1. CaMn4Al8 in I4/mmm: r2SCAN bulk modulus B 82 GPa
2. YRu2B2 in Fddd: r2SCAN calculated band gap 0.00 eV
3. Co2Si3 in Pcca, (010)-oriented surface, non-spin-polarized: r2SCAN γ_surf 1.45 J/m^2
4. ZrTaP in Pnma: r2SCAN+rVV10 volume per atom 16.8 Å³ per atom
5. HfTi3N4 in Cmmm: r2SCAN volume per atom 10.1 Å³ per atom
6. ZrNiAl in P-62m: r2SCAN ρ 6.18 g cm⁻³, E_hull (compound itself excluded from the hull) -60 meV/atom, E_coh per atom 5.32 eV per atom, density of states at the Fermi energy 0.35 per eV per atom
7. Cs2O in Fm-3m: HSE06 calculated band gap 2.82 eV; vs experiment: Cs2O (R-3m): band gap = 2.0 eV (n-type)
8. defect chalcopyrite MnGa2S4: HSE06 calculated Eg (direct) 3.52 eV; vs experiment: band gap = 3.47 eV (single crystal, in the basal plane, spectroscopic ellipsometry)